First-principles data

L10 IrMn in No. 123, -2.4% (110) biaxial strain by GGA-PBE → a 2.701 angstrom, lattice parameter c 3.524 angstrom, ρ 15.97 g/cm3, average distance from each atom to its closest neighbor 2.569 angstrom, shortest bond length from Mn to its first coordination sphere 2.569 angstrom, longest Mn bond length in the first coordination shell 2.701 angstrom [experiment: unstrained IrMn (P4/mmm): a = 2.726, c = 3.643 Å (diffraction)]
BeSO₄ in No. 82 by GGA-PBEsol (remark: without LO-TO splitting) → maximum zone-center phonon frequency (no LO-TO splitting) 1114 cm⁻¹
Hf₂Ti₂C₃N in No. 160, +0.8% strain applied along the [11̄00] axis by GGA-PBE → a 3.194 angstrom, lattice parameter c 30.83 angstrom, ρ 9.237 g/cm3, average distance from each atom to its closest neighbor 2.215 angstrom, shortest bond length from Ti to its first coordination sphere 2.156 angstrom, longest Ti bond length in the first coordination shell 2.272 angstrom
AlInGa2O6 in P-3m1, +1.5% biaxial strain in the (10-10) plane by HSE06@PBE → theoretical band gap 3.38 eV
Co in No. 225 by GGA-PBE → Debye temperature ΘD from the average sound velocity 502.2 K [experiment: Debye temperature = 410 K (cubic)]
PtNiSi in No. 216 by r2SCAN meta-GGA → electronic density of states near the Fermi level (within about 0.2 eV) 0.494 states/eV per atom, avg. Fermi velocity vF 5.786 10⁵ m/s
YV4Tl8 in I4/mmm by GGA-PBE → largest local magnetic moment (spin contribution) 1.670 μB
CoNi₃Si₈ in No. 47, -1% (001) biaxial strain by r2SCAN meta-GGA → atomic volume 12.6 Å^3/atom
CsCl-type CsBr in No. 221 by GGA-PBE → atomic volume 42.1 Å^3/atom
LaYTaNbO₈ in No. 3, (001) biaxial strain, ε∥ = +1.5%, ε⊥ = 0 by GGA-PBEsol → electron effective mass 2.70 mₑ
TiWO₅ in No. 38, +1.5% (010) biaxial strain by DFT-LDA → atomic volume 13.0 Å^3/atom
Al₂SbAs in No. 160, -1.6% (0001) biaxial strain by PET-OMat-S (machine-learned potential) → atomic volume 26.2 Å^3/atom
MgCdTe2 in R-3m by GGA-PBEsol (remark: doubtful) → electronic density of states near the Fermi level (within about 0.2 eV) 0.203 states/eV per atom
2H-SiC in No. 186, +2.4% (101̄0) biaxial strain by GGA-PBE → electron effective mass 0.37 mₑ [experiment: unstrained SiC (phase not stated): electron mass = 0.6 m_e (mean value)]
zinc-blende BP, -1.5% strain applied along the [111] axis by GGA-PBEsol → atomic volume 11.4 Å^3/atom [experiment: unstrained BP (F-43m): volume = 11.68 Å³/atom (diffraction)]
W₂Se₃Te, two-dimensional crystal, +3% in-plane uniaxial strain perpendicular to the shortest lattice vector by GGA-PBEsol (remark: doubtful) → VBM depth below vacuum 5.26 eV
BaB2SnO6 in R-3 by WC → atomic volume 13.0 Å^3/atom
Sc₇InN₈ in No. 12, +2.25% strain applied along the [010] axis by PET-OMAD-S (machine-learned potential) → strain-induced change in total energy 5.451 meV atom⁻¹, uniaxial stress (+ tensile, − compressive) 6.575 GPa
Ge₂Sb₂SeTe₄ in No. 8 by HSE06 hybrid DFT → theoretical min. direct gap 0.393 eV [experiment: Ge2Sb2SeTe4 (alloy, R-3m): band gap = 0.59 eV (film, FTIR reflectance and ellipsometry)]
halite (NaCl) by GGA-PBE → atomic volume 23.1 Å^3/atom [experiment: volume = 22.42 Å³/atom (295 K, diffraction)]
Ge₃N₄ in No. 227, using the Si₃N₄ cell parameters by DFT-LDA → theoretical min. direct gap 2.740 eV
KCuMnS₂ in No. 119 by PET-OMat-S (machine-learned potential) → elastic stiffness c44 7.12 GPa, ν_VRH 0.294, speed of sound (longitudinal, polycrystalline) 3.799 km s⁻¹, shear sound speed (polycrystalline) 2.051 km s⁻¹, Debye temperature ΘD from the average sound velocity 246.6 K
BaCaTi2O6 in Fm-3m, on the lattice of BaSrTi2O6 by GGA-PBEsol → electron effective mass 0.55 mₑ
CaHfO2F2 in R3m, -2.4% uniaxial strain along [11-20] by DFT-LDA → strain-induced change in total energy 4.105 meV atom⁻¹, uniaxial stress (+ tensile, − compressive) -4.557 GPa
TaNb2N3 in Cm by PET-MAD-S 1.6 (machine-learned potential) → heat of formation -1.37 eV per atom
ZnTe in No. 186 by PBE+D3 → atomic volume 28.8 Å^3/atom [experiment: ZnTe (F-43m): volume = 28.22 Å³/atom (diffraction)]
H₄CoO₂Cl₂ in No. 12 by GGA-PBEsol → atomic volume 11.7 Å^3/atom [experiment: volume = 12.02 Å³/atom (5 K, diffraction)]
hexagonal Gd2O3 in P-3m1 by GGA-PBEsol → atomic volume 13.9 Å^3/atom [experiment: Gd2O3 (Ia-3): volume = 15.80 Å³/atom (293 K, diffraction)]
TiGe in No. 129, using the TiCu cell parameters by GGA-PBEsol → average distance from each atom to its closest neighbor 2.601 angstrom, Ge-site bond length averaged over the 9 nearest neighbours 2.659 angstrom
MgO in No. 225 by GGA-PBE → hole effective mass (harmonic mean over directions) 0.855 mₑ
MnIn₂O₄ in No. 227, -1.5% (001) biaxial strain by GGA-PBE → ρ 6.179 g/cm3, average distance from each atom to its closest neighbor 2.115 angstrom, shortest bond length from In to its first coordination sphere 2.198 angstrom, longest In bond length in the first coordination shell 2.226 angstrom, out-of-plane strain ε⊥ for the (001) orientation 1.716 %
ZrCuSi₂ in No. 129, -1% (001) biaxial strain by DFT-LDA → electronic density of states near the Fermi level (within about 0.2 eV) 0.375 states/eV per atom, strain-induced change in total energy 2.367 meV atom⁻¹, mean in-plane stress (negative in compression) -2.753 GPa